Calculated properties

Q: What does r2SCAN+D3(BJ)-ATM give for In$_4$Se$_3$S (space group R3m, No. 160) (uniaxial strain ε = -1% along [11-20])?
A: The volume is 28.8 Å³ per atom.

Task: estimate the SevenNet-0+D3(BJ) (machine-learned potential) result for YLi$_2$O$_6$I (space group R-3, No. 148) (at 12 gigapascals).
Answer: volume 10.7 Å³ per atom

Task: estimate the SCAN+rVV10 result for Pt$_2$GeSi (space group Fm-3m, No. 225).
Answer: volume 14.4 Å³ per atom

Task: estimate the HSEsol result for Pt$_2$Nb (space group I4/mmm, No. 139).
Answer: volume 15.7 Å³ per atom
When Pt2Nb (Immm) is measured, the volume is 15.60 Å³/atom (diffraction).

Task: estimate the PBEsol result for In$_2$SbBi (space group I-42d, No. 122).
Answer: volume 36.2 Å³ per atom

Q: What does r2SCAN+D3(BJ)-ATM give for NbAlO$_4$ (space group Pnc2, No. 30)?
A: The volume is 10.0 Å³ per atom.

Task: estimate the r2SCAN+D3(BJ) result for W2S3Te (space group P3m1) (-2% uniaxial strain along [11-20]).
Answer: volume 19.3 Å³ per atom

Task: estimate the Stillinger-Weber (force field) result for ZnCdSe2 (space group P3m1) (2 + 2 superlattice).
Answer: volume 25.1 Å³ per atom